Computed values

formula  symmetry  case  functional  remark  result  experiment
CsSnCl$_{2}$Br perovskite  P4/mmm  -  DFT (PBEsol)  -  formation energy from the elements -1.4 eV atom⁻¹  -
WSe2  -  sheet, two layers, parallel, Se over Se  r2SCAN+rVV10  -  ionization potential 5.3 eV  -
LiAgTa$_{2}$O$_{6}$  R$\bar{3}$  2 + 2 superlattice  HSE06@PBE  -  theoretical energy band gap 3.8 eV  -
Mg$_{2}$ZnCuO$_{4}$  P$\bar{6}$m2  2 + 2 superlattice  DFT (PBEsol)  -  volume per atom 11 Å^3/atom  -
Sb2SeTe2  -  sheet, two layers, turned 180°, Te over Sb  HSE06@PBE  -  theoretical smallest valence-to-conduction band gap at the same k-point 0.680 eV  -
cadmium fluoride  -  isolated sheet, two layers, turned 180°, F over F  PBE+D3(BJ)  -  a-axis lattice constant 3.540 Å; average nearest-neighbor distance 2.279 Å; height difference Δz between the highest and lowest atoms 7.085 Å; spacing d between monolayer centers in the bilayer 5.065 Å  -
B$_{2}$S$_{2}$Te  -  isolated sheet, two layers, turned 180°, S over S  DFT-LDA  -  density of electronic states g(E) within roughly 0.2 eV on either side of the Fermi level 0.315 states/eV per atom  -
B2CTe  -  sheet, two layers, turned 180°, B over Te  DFT-LDA  doubtful  work function φ 3.4 eV  -
LiLaCdSbAs  Pmmm  1 + 1 superlattice  BLYP  -  density of electronic states g(E) within roughly 0.4 eV on either side of the Fermi level 0.384 states/eV per atom  -
bismuth sulfide  -  isolated sheet, two layers, parallel, S over S  HSE06@PBE  -  ionization potential 6.6 eV  -
FePdPt$_{2}$  P4/mmm  -  MACE-MPA-0 (machine-learned potential)  -  modulus of rigidity (Hill average) 92.42 GPa; polycrystalline Young's modulus (Hill) 243.1 GPa; elastic stiffness coefficient c$_{11}$ 308.0 GPa; elastic stiffness coefficient c$_{12}$ 184.0 GPa; elastic stiffness coefficient c$_{13}$ 171.8 GPa; elastic stiffness coefficient c$_{33}$ 303.3 GPa  -
CuAu-ordered Ga2SbAs  P-4m2  1 + 1 superlattice  DFT (PBE)  -  volumetric mass density 5.206 g cm⁻³; average nearest-neighbor distance 2.564 Å; a-axis lattice constant 4.233 Å; lattice parameter c 5.983 Å; mean nearest-neighbour (NN) distance of arsenic for a coordination number of 4 2.534 Å; mean nearest-neighbour (NN) distance of antimony for a coordination number of 4 2.652 Å  -
AlInB$_{2}$N$_{4}$  P3m1  3 + 3 superlattice  DFT (PBEsol)  -  volume per atom 9 Å^3/atom  -
K$_{2}$BrI  C2/m  -  DFT-LDA  -  formation energy from the elements -1.9 eV atom⁻¹  -
Ni$_{3}$SeS  R3  1 + 1 superlattice  DFT (PBEsol)  -  theoretical energy band gap 0.0 eV  -
ZrSeTe  -  isolated sheet, two layers, turned 180°, Se over Zr  DFT-LDA  -  density of electronic states g(E) within roughly 0.2 eV on either side of the Fermi level 0.275 states/eV per atom  -
HfZrV$_{2}$Re$_{2}$  Imm2  1 + 1 superlattice  DFT (PBEsol)  -  volumetric mass density 12.59 g cm⁻³; average nearest-neighbor distance 2.734 Å; a-axis lattice constant 5.176 Å; b lattice parameter 5.191 Å; lattice parameter c 7.307 Å; mean nearest-neighbour (NN) distance of hafnium for a coordination number of 16 3.070 Å  -
Li$_{4}$Hf$_{2}$TaV  Pmm2  1 + 1 superlattice  PET-OMAD-S (machine-learned potential)  -  modulus of rigidity (Hill average) 23.75 GPa; polycrystalline Young's modulus (Hill) 63.20 GPa  -
BaPbHfSnO$_{6}$  P4mm  1 + 1 superlattice  SCAN  doubtful: it includes the strain energy of another functional's geometry  formation energy from the elements -2.7 eV atom⁻¹  -
In$_{2}$AlAs$_{3}$  P3m1  -  PET-OMat-S (machine-learned potential)  -  formation energy from the elements -0.3 eV atom⁻¹  -
TaNbW$_{2}$Ge$_{2}$Si$_{6}$  Pc  2 + 2 superlattice  DFT (r2SCAN)  -  volumetric mass density 9.200 g cm⁻³; average nearest-neighbor distance 2.638 Å; a-axis lattice constant 6.557 Å; b lattice parameter 6.531 Å; lattice parameter c 8.684 Å; lattice angle β of the conventional cell 112.0 °  -
Mn$_{2}$Co$_{2}$SbAs  P$\bar{4}$m2  2 + 2 superlattice  PET-OMat-S (machine-learned potential)  -  volume per atom 15 Å^3/atom  -
TiTe2  -  sheet, two layers, parallel, Te over a deeper Te  DFT-LDA  -  work function φ 5.1 eV  -
CsLuScCAs  P4mm  2 + 2 superlattice  DFT (PBEsol)  -  directionally averaged hole effective mass (harmonic mean) 0.730 m₀  -
AgAu  P4/mmm  1 + 1 superlattice  PW91  -  density of electronic states g(E) within roughly 0.4 eV on either side of the Fermi level 0.252 states/eV per atom; orientationally averaged unscreened plasma frequency 8.630 eV; unscreened plasma energy in the basal plane 8.837 eV; intraband plasma energy for polarisation parallel to the c axis 8.201 eV; ⟨ρλ⟩ (orientational average) 9.194 10⁻¹⁶ Ω m²; in-plane ρλ product 8.705 10⁻¹⁶ Ω m²  Au0.5Ag0.5 (alloy, Fm-3m): plasma energy 9.02 eV (film, Drude term of a Drude plus two-critical-point model)
Be$_{2}$YNbSiGe  P3m1  1 + 1 superlattice  DFT (PBE)  -  formation energy from the elements -0.5 eV atom⁻¹  -
indium monoselenide  -  isolated sheet, two layers, turned 180°, Se over a hollow  DFT-LDA  -  theoretical smallest valence-to-conduction band gap at the same k-point 1.081 eV  -
Cu$_{2}$ClBr  Pmc2$_{1}$  -  DFT (PBEsol)  -  formation energy from the elements -0.4 eV atom⁻¹  -
ZrSSe  P3m1  -  PET-MAD-S 1.6+D3(BJ) (machine-learned potential)  -  modulus of rigidity (Hill average) 22.43 GPa; polycrystalline Young's modulus (Hill) 55.33 GPa; elastic stiffness coefficient c$_{11}$ 127.6 GPa; elastic stiffness coefficient c$_{12}$ 24.29 GPa; elastic stiffness coefficient c$_{13}$ 9.24 GPa; elastic stiffness coefficient c$_{33}$ 34.36 GPa  -
GeSb2Se4  -  sheet  hybrid DFT (HSE06)  doubtful  ionization potential 5.8 eV  -
In$_{2}$SeS  -  isolated sheet, two layers, parallel, Se over S  r2SCAN+D4  -  theoretical smallest valence-to-conduction band gap at the same k-point 1.808 eV  -
SiGeO4  Pmma  2 + 2 superlattice  DFT (r2SCAN)  -  volume per atom 19 Å^3/atom  -